Calculated properties

Task: estimate the rVV10 result for hexagonal Co3W (P-6m2).
Answer: formation enthalpy 0.22 eV per atom

Task: estimate the MACE-MPA-0 (machine-learned potential) result for tetragonal AlNi3S4 (I-42m).
Answer: formation enthalpy -0.53 eV per atom

Q: What does DFT-PBEsol give for Sn2GePb (I-42d)?
A: The formation enthalpy is 0.12 eV per atom.

Q: What does rVV10 give for triclinic C6H14Fe2N4O4Se2 (P-1)?
A: The formation enthalpy is -0.26 eV per atom.

Task: estimate the PET-OMat-S (machine-learned potential) result for hexagonal Au5Ta (P-62m).
Answer: formation enthalpy -0.06 eV per atom

Task: estimate the DFT-r2SCAN result for orthorhombic MgMn2SeTe2 (Immm) (remark: not the ground state).
Answer: formation enthalpy -0.77 eV per atom

Task: estimate the DFT-PBEsol result for monoclinic Ni5O3S5 (Cm).
Answer: formation enthalpy -0.46 eV per atom

Q: What does DFT (LDA) give for tetragonal HfMoSi4Ta4 (P4/m) (remark: doubtful: it includes the strain energy of another functional's geometry)?
A: The formation enthalpy is -0.59 eV per atom.

Q: What does DFT-HSE06 give for orthorhombic AgAl8Ir2Ni2Rh3 (Amm2) (remark: doubtful: it includes the strain energy of another functional's geometry)?
A: The formation enthalpy is -0.94 eV per atom.

Task: estimate the HSE06+D3(BJ) result for trigonal S2Se2TaTe2W2 (P3m1) (remark: doubtful: it includes the strain energy of another functional's geometry).
Answer: formation enthalpy -0.56 eV per atom

Task: estimate the BEEF-vdW result for Al3S2 (R-3m).
Answer: formation enthalpy -0.37 eV per atom

Task: estimate the DFT-PBEsol result for Cd3BeS2Te2 (Pm).
Answer: formation enthalpy -0.48 eV per atom

Q: What does DFT-PBEsol give for tetragonal MoNb5W4 (P4/mmm)?
A: The formation enthalpy is -0.06 eV per atom.

Q: What does DFT-HSE06 give for trigonal CdMgTe6Zn4 (P3m1)?
A: The formation enthalpy is -0.66 eV per atom.

Task: estimate the DFT (LDA) result for Heusler Co2MnSi.
Answer: formation enthalpy -0.41 eV per atom
In the lab, Co2MnSi (Fm-3m) shows a formation enthalpy of -169 kJ/mol (at 298 K, by direct synthesis calorimetry).

Task: estimate the mBEEF result for trigonal C3NbTa3W2 (P3m1) (ordered P3m1 structure with 12% unlike-atom pairs) (remark: doubtful: it includes the strain energy of another functional's geometry).
Answer: formation enthalpy -0.37 eV per atom